First-principles data

| crystal | space group | system | functional | calculated band-gap energy [eV] | measured |
|---|---|---|---|---|---|
| Co1 Ni2 Pd1 Si4 | Pm, no. 6 | (001)-plane biaxial strain: +3%, cell clamped out of plane | rev-vdW-DF2 | 0.00 | - |
| Zr2IrPd3Si4 | P-4m2 | - | r2SCAN+rVV10 | 0.00 | - |
| Cd1 Cl2 H8 N4 | C2/m, no. 12 | - | HSE06 | 5.81 | - |
| Ag1 C1 N1 S1 | C2/c, no. 15 | (100)-plane biaxial strain: -1.5%, cell clamped out of plane | LC-ωPBE | 8.42 | Ag1 C1 N1 S1 (C2/c): band gap = 3.4 eV (powder, nanostructure, diffuse reflectance) |
| Al4 La1 Pd5 | P4/mmm, no. 123 | - | HSE03 | 0.00 | - |
| Cd5ZnSe3Te3 | P3m1 | - | PBEsol | 0.20 | - |
| Ag1 Cl3 Na2 | P-3m1, no. 164 | - | LDA | 2.70 | - |
| Nb1 V5 | Cmmm, no. 65 | - | HSE06 | 0.00 | - |